DFT results

r2SCAN run on Mg2ZrPbO6 in R3, +3% biaxial strain in the (0001) plane finished: E(ε) − E(0) = 19.94 meV per atom, mean biaxial stress (tension positive) = 9.032 GPa
PBEsol run on BaNb2O6 in Pmma finished: atomic volume = 14 Å³/atom [experiment: BaNb2O6 (P21/c): volume = 13.86 Å³/atom (diffraction)]
rMS-RPBEl run on Hf3CrN4 in R-3m (remark: doubtful: it includes the strain energy of another functional's geometry) finished: formation energy from the elements = -1.3 eV/atom
HSE06 run on Sr2Pd3MgBi4 in P-4m2 (remark: doubtful) finished: DOS within ~0.2 eV of EF = 0.296 states/eV per atom
r2SCAN run on Mo5Ru in C2/m finished: DOS within ~0.2 eV of EF = 0.732 states/eV per atom
HISS run on Fe10MnCo in P-1 (remark: doubtful: the result may owe much to the strain of another method's geometry) finished: DOS within ~0.4 eV of EF = 0.287 states/eV per atom, spin polarisation of the electronic states near the Fermi level = -31.64 %
r2SCAN run on NaHg2InS4 in Cm finished: optical transition energy (median) = 4.751 eV
HSE06 run on NbV5 in Cmmm, biaxial ε∥ = -0.5%, (001) plane finished: calculated Eg = 0.0 eV
r2SCAN+D3(BJ) run on Bi4Ge3O12 in I4/mmm, ε = +4.5% along [110], all other strain components zero finished: average nearest-neighbor distance ⟨dNN⟩ = 2.018 Å, distance from oxygen to the closest atom in its first coordination shell = 1.755 Å, maximum first-shell O–neighbour separation r_max = 2.296 Å
PBEsol run on Na2IrF6 in P-31m, at 5 GPa finished: DOS within ~0.2 eV of EF = 0.822 states/eV per atom, spin polarisation of the electronic states near the Fermi level = -97.94 %, maximum local spin moment = 0.547 μ_B
r2SCAN run on Al2B3N5 in I-4m2 finished: atomic volume = 8 Å³/atom
vdW-DF3-opt1 run on HgMg2S2Te in P3m1, [0001] axis strained uniaxially by +0.5% finished: atomic volume = 27 Å³/atom
MS0 run on YFeGa in P4/nmm (remark: doubtful: a missing or small moment may come from starting with too little spin, or none) finished: formation energy from the elements = -0.4 eV/atom
r2SCAN run on CuFeCl3Br in P1 finished: effective mass of electrons = 5.92 m₀
r2SCAN run on Ta2Mo9 in C2/m, [001], [010] shear strain component = +2.25% finished: average nearest-neighbor distance ⟨dNN⟩ = 2.706 Å, distance from tantalum to the closest atom in its first coordination shell = 2.751 Å, maximum first-shell Ta–neighbour separation r_max = 2.808 Å
PBEsol run on Na2ZnBr4 in Cmmm, biaxial ε∥ = -1%, (001) plane (remark: doubtful) finished: hole effective mass (harmonic mean over directions) = 1.164 m₀
PBEsol run on TiCuB in P-3m1 finished: atomic volume = 11 Å³/atom
r2SCAN-L run on Ag3AsO4 in P-43n, biaxial ε∥ = -1%, (001) plane finished: DOS within ~0.4 eV of EF = 0.281 states/eV per atom
LC-ωPBE run on Ba2LaSbO6 in Fm-3m, on the lattice of Ba2DySbO6 finished: calculated direct band gap = 11.55 eV
LDA run on MnFe3N4 in Pc (remark: doubtful: it includes the strain energy of another functional's geometry) finished: formation energy from the elements = -0.6 eV/atom
r2SCAN+rVV10 run on TiMnAu6 in C2/m (remark: doubtful: it includes the strain energy of another functional's geometry) finished: formation energy from the elements = -0.3 eV/atom
rSCAN run on SrCuTeO6 in P-31m (remark: doubtful: it includes the strain energy of another functional's geometry) finished: formation energy from the elements = -1.2 eV/atom
PBEsol run on Lu3CuSnSe7 in P6_3 finished: effective mass of electrons = 0.35 m₀
rVV10 run on C9H5N in P-1 finished: lowest Γ-point phonon frequency excluding acoustic modes (imaginary reported as negative) = 26.99 cm⁻¹